Computed values

Ti3Pt5 [Ibam] by r²SCAN -> density 15.10 g/cm³, cohesive energy 6.33 eV/atom, states at Fermi level 0.567 per eV per atom
V2O(PO4) [I41/amd] by r2SCAN+U -> largest atomic moment 1.92 μB, magnetisation 0.65 T, size of the spin polarisation at Fermi level 100 %; vs experimental value: V2O(PO4) (C2/c): ordered moment = 1.2 μB (single crystal, for V, 4 K, single-crystal neutron diffraction); VP0.5O2.5 (alloy, C2/c): saturation moment per atom = 0.0775 μB (2 K, magnetisation)
orthorhombic LiGdHfO<sub>4</sub> [Pnma] by r2SCAN+rVV10 (remark: the magnetic order is undecided) -> largest atomic moment 6.84 μB, magnetisation 0.00 T, lead of parallel spins over the best other order 0.0 meV per magnetic atom
orthorhombic Ag<sub>2</sub>HfVO<sub>5</sub> [Pbcn] by r2SCAN+U -> density 5.96 g/cm³, energy above competing phases 128 meV/atom
cubic Ba<sub>2</sub>TaMoO<sub>6</sub> [Fm-3m] by r²SCAN -> volume 13.8 Å³/atom
monoclinic Na<sub>2</sub>CoSn<sub>5</sub> [C2] by r²SCAN -> formation energy 0.00 eV/atom
orthorhombic CaRu<sub>2</sub>O<sub>5</sub> [Pbam] by r²SCAN -> volume 11.5 Å³/atom
cubic Cs<sub>2</sub>LiAlF<sub>6</sub> [Fm-3m] by HSE -> calculated band gap 9.30 eV
PrH3 [Pnnm] by GGA-PBEsol -> formation energy -0.59 eV/atom
Co3AuO6 [P-1] by r2SCAN+U -> volume 10.7 Å³/atom
MnAl2Sn [P4/nmm] by r²SCAN -> volume 17.3 Å³/atom
triclinic In<sub>4</sub>Sn<sub>3</sub>O<sub>12</sub> [P-1], ISPIN = 1 by r2SCAN+rVV10 -> density 7.28 g/cm³, cohesive energy 4.81 eV/atom; vs experimental value: In4Sn3O12 (rhombohedral, R-3): density = 7.303 g/cm³ (calculated X-ray density, X-ray diffraction)
orthorhombic NH<sub>4</sub>CuF<sub>3</sub> [Pna2<sub>1</sub>] by r²SCAN -> net magnetic moment 0.00 μB/atom
trigonal Ag<sub>3</sub>SbO<sub>3</sub> [P-3] by r2SCAN+rVV10 -> formation energy -0.82 eV/atom
tetragonal TaMoCo<sub>4</sub>Zn<sub>2</sub> [P4/mmm] by r²SCAN -> shear modulus 101 GPa, Young's modulus 259 GPa
rhombohedral NiAuS<sub>2</sub> [R-3m] by r²SCAN -> formation energy -0.34 eV/atom